Computed values

At the r²SCAN+SOC level, the (100) face of tetragonal strontium copper platinum germanide SrCuPtGe2 in I-4m2 (12.9 Å film) shows a theoretical bandgap of 0.00 eV.
According to PBEsol, BaPd2SnSb in P4/nmm has a theoretical bandgap of 0.00 eV.
According to WC, hexagonal Sc-Ni compound ScNi5 in P6/mmm has a theoretical bandgap of 0.00 eV.
At the HSE06 level, the (001) face of tetragonal Rh-Ag compound RhAg8 in I4/mmm (6.1 Å film) shows a theoretical bandgap of 0.00 eV.
At the HISS+SOC level, Y2IrSi2 in P4/mbm shows a theoretical bandgap of 0.00 eV.
According to r²SCAN+D3(BJ), monoclinic ordered SnS1.2Se0.8 in C2/m (remark: doubtful: the k-points may have missed a band edge, or a crossing of bands) has a theoretical bandgap of 1.27 eV. Experiment gives SnS1.2Se0.8 (alloy, P-3m1) an optical gap of 1.71 eV (300 K, piezoreflectance).
At the LDA level, PtNi2 in Cmcm shows a theoretical bandgap of 0.00 eV.
According to PBEsol, rhombohedral ordered Cs0.25K0.75HfTe2 in R3m has a theoretical bandgap of 0.00 eV.